As1 O8 P1 Sb2 (space group Pm) by SevenNet-0+D3(BJ) (machine-learned potential) -> volume per atom 14.2 Å3/atom
Ir1 Sn2 (space group Fm-3m), (110) surface plane, film thickness 9.0 Å by PBEsol (remark: doubtful) -> DOS within ~0.2 eV of EF 0.698 states/eV per atom
Al3 As5 Ga2 (space group Cm) by PET-OMat-S (machine-learned potential) -> Debye temperature from elastic constants 354.9 K
Al3 Ga1 O6 (space group Cm), neutral vacancy on the Al sublattice (V_Al) (site 2 of 3), 30-site supercell by PBEsol -> calculated largest Eg near the Fermi energy 3.526 eV, calculated highest occupied to lowest unoccupied eigenvalue gap 0.098 eV [experiment: Al3 Ga1 O6 (alloy, R-3c): band gap 7.88 eV (film, XPS energy-loss onset)]